Computed values

Cu2 Ge1 S2 Te2 Zn1 (space group C2), under biaxial strain of +2.4% in the (001) plane | DFT-PBEsol | strain energy E_s: 8.027 meV per atom | mean biaxial stress (tension positive): 2.358 GPa
Ga4 In3 Pt1 Sr2 (space group P-4m2) | DFT-HSE06 | atomic volume: 24 A^3/atom
As1 Se4 Ti1 (space group P2/m) | r²SCAN+D3(BJ) | atomic volume: 23 A^3/atom
Sc5Sn4 (space group C2/m) | DFT-r2SCAN | calculated energy band gap: 0.0 eV
Mn2V3AlS8 (space group R-3m) | DFT-r2SCAN | formation energy from the elements: -1.2 eV per atom
Ba2 Bi1 O6 Ta1 (space group Pmm2) | HSE06@PBE | calculated energy band gap: 3.0 eV [observed: Ba2 Bi1 O6 Ta1 (R-3): band gap = 3.2 eV (film, 40 nm, optical absorption)]
Cr1 Lu1 Rh6 (space group P4/mmm) | DFT (LDA) | formation energy from the elements: -0.3 eV per atom
Al1 Hf2 Zn1 (space group Amm2) | DFT (LDA) | atomic volume: 18 A^3/atom
Cr1 Mo1 O8 Sm2 (space group I-4m2), uniaxial strain ∥ [001]: +3% | DFT-PBEsol | lattice constant a: 7.311 angstrom | lattice parameter c: 6.666 angstrom | density: 5.374 g/cc | ⟨d_NN⟩: 1.843 angstrom | min. Cr–1NN distance: 1.699 angstrom | distance from Cr to its farthest first-shell neighbor: 1.699 angstrom
Pd4AuCuSn2 (space group Pmmm), -4.5% biaxial strain in the (001) plane, other dimensions held | DFT (LDA) | calculated energy band gap: 0.0 eV
In1 Li1 Pt1 Zr1 (space group P4/nmm) | vdW-DF | calculated energy band gap: 0.0 eV
C1 Cr2 Sr4 (space group I4_1/amd) | MS-PBEl (remark: not the ground state; doubtful: it includes the strain energy of another functional's geometry) | formation energy from the elements: 0.6 eV per atom
double perovskite LiLa2NbO6 | SevenNet-0 (machine-learned potential) | formation energy from the elements: -3.1 eV per atom
Al1 Ca2 O6 Ta1 (space group Fm-3m) | SevenNet-0+D3(BJ) (machine-learned potential) | polycrystalline longitudinal sound velocity: 7.532 km s⁻¹ | transverse wave speed c_T in a polycrystalline solid: 4.233 km s⁻¹ | Debye temperature Θ_D from the average sound velocity: 623.6 K
Bi1 Sc1 Zr1 (space group I4/mmm), under biaxial strain of -1.5% in the (110) plane | LDA (VWN) | mean density of states in a window of roughly ±0.2 eV centred on E_F: 1.091 states/eV per atom
La3CdO (space group Pm-3m) | MVS | calculated energy band gap: 0.0 eV
Au1 Pd1 Sn1 (space group R3m) | DFT-r2SCAN | density: 11.34 g/cc | ⟨d_NN⟩: 2.705 angstrom | lattice constant a: 3.966 angstrom | lattice parameter c: 13.61 angstrom | avg. NN distance at the Au site (3 neighbors): 2.776 angstrom
Sn2Mn3S3Se2 (space group R3m) | DFT-r2SCAN | calculated energy band gap: 0.0 eV
BeAu2F4 (space group I-42m), on the lattice of BeAg2F4 | DFT-r2SCAN | ⟨d_NN⟩: 1.789 angstrom | avg. NN distance at the Au site (4 neighbors): 2.394 angstrom
C3 Ir1 N1 P2 Sr3 (space group Pm) | DFT-r2SCAN | formation energy from the elements: -0.5 eV per atom
Ag3 Ru4 (space group R-3m), under biaxial strain of -1% in the (0001) plane | DFT-r2SCAN | atomic volume: 15 A^3/atom
Au1 F2 Li1 (space group R-3m) | RPA@r²SCAN | formation energy from the elements: -1.9 eV per atom
Cl3 Mo1 (space group Pm-3m), under 0.5 GPa | DFT-PBEsol | mean density of states in a window of roughly ±0.2 eV centred on E_F: 1.139 states/eV per atom | ⟨v_F⟩: 4.036 10⁵ m/s
Ag1 Cu4 Sc1 (space group F-43m) | DFT-r2SCAN | bulk elastic modulus: 132 GPa
Mo5 Nb2 W5 (space group P2/c) | HISS | mean density of states in a window of roughly ±0.4 eV centred on E_F: 0.330 states/eV per atom
Pd12 Ti1 V2 Zr1 (space group I4/mmm) | r²SCAN-L (remark: doubtful: it includes the strain energy of another functional's geometry) | formation energy from the elements: -0.4 eV per atom
Bi2 O1 Sr5 Te1 (space group P4/mmm) | DFT-HSE06 | calculated direct band gap: 1.411 eV
CaTi2O4-type MgAl2O4, under biaxial strain of +2.4% in the (001) plane | DFT-r2SCAN | lattice constant a: 2.837 angstrom | unit cell dimension b: 9.378 angstrom | lattice parameter c: 9.255 angstrom | density: 3.837 g/cc | ⟨d_NN⟩: 1.911 angstrom | min. Al–1NN distance: 1.835 angstrom [observed: MgAl2O4 (Cmcm): a = 2.798, b = 9.253, c = 9.446 Å (single crystal, single-crystal X-ray diffraction, on the paper's own axes); unstrained MgAl2O4 (Fd-3m): density = 3.6 g/cm³]
I1 O6 Sc1 Sn1 (space group P312) | DFT-PBEsol | energy at which optical absorption first reaches 10 per micrometre: 2.107 eV | reflectance (589 nm): 28.97 % | wavenumber of the lowest-lying optical phonon at the Brillouin zone centre (negative if imaginary): 75.67 1/cm
CaNb2S6 (space group C2/m) | DFT-HSE06 | calculated direct band gap: 1.902 eV
CoRh3Sb4S4 (space group R3) | rSCAN | calculated direct band gap: 1.286 eV
Pb1 Se2 Zn1 (space group I-42d) | DFT-HSE06 | calculated energy band gap: 1.5 eV